crystal	space group	case	theory	bulk modulus [GPa]	measured
cubic SnCs₂Br₆	-	-	PET-OMat-S+D3(BJ) (machine-learned potential)	11	bulk modulus 11 GPa (powder, synchrotron X-ray diffraction to 20 GPa)
cubic BiK₃	No. 225	-	PBE	12	-
NiCuAl2	R3m	-	PET-OMat-S (machine-learned potential)	119	-
L12 PtNi3	Pm-3m	-	PBE	207	-
trigonal GaIn₂P₃	No. 156	lattice parameters set to In₂GaAs₃ values	PBEsol	41	-
cubic Ga₄P₃N	No. 215	-	GFN1-xTB (tight binding)	72	-
hexagonal WSSe	No. 187	-	GFN1-xTB (tight binding)	59	-
CoPd3Cu2Sn6	P-3m1	-	MACE-MPA-0 (machine-learned potential)	89	-